When ordered GaTe0.5Se0.5 (R3m) (pressurized to 1 GPa) is calculated with PBE+D3(BJ), the calculated smallest direct gap is 0.186 eV. Experiment gives GaTe0.5Se0.5 (alloy, monoclinic, C2/m) a band gap of 1.8 eV (nanostructure, photoluminescence).